Calculated properties

- KLaHf2O6 (Amm2): MACE-MPA-0 (machine-learned potential) frequency of the lowest Γ-point optical mode (negative values denote imaginary frequencies) -31.70 1/cm
- spinel cadmium aluminate (Fd-3m): PBEsol+D3(BJ) (remark: doubtful: it includes the strain energy of another functional's geometry) enthalpy of formation -2.52 eV per atom [measured: formation enthalpy = -1917 kJ/mol (298 K, Kubaschewski's thermochemical tables)]
- WRuP2I2 (P-6m2): DFT (LDA) DOS near EF (about ±0.2 eV) 0.796 states/eV per atom
- Fe3Co (R-3m), +1% uniaxial strain along [11-20]: DFT-PBE average vF 2.505 10⁵ m/s, largest local spin magnetic moment μ_spin 1.747 μB, tension-positive uniaxial stress 2.306 GPa
- S (sulfur) (P3221), (0001) in-plane biaxial strain of +1.5%, no out-of-plane cell relaxation: r2SCAN+D3(BJ) computed bandgap energy 2.30 eV [measured: unstrained S (Fddd): band gap = 2.5 eV]
- LaLuO3 (lanthanum lutetium oxide) (P3m1), (0001) in-plane biaxial strain of -0.8%: DFT-PBEsol volume 14.0 A^3/atom
- CrHg6 (Fm-3m): DFT-PBEsol a 8.588 Å, ρ 13.17 g/cm3, ⟨dNN⟩ 3.036 Å
- Sn4SiGe3 (P3m1): SevenNet-l3i5 (machine-learned potential) enthalpy of formation 0.05 eV per atom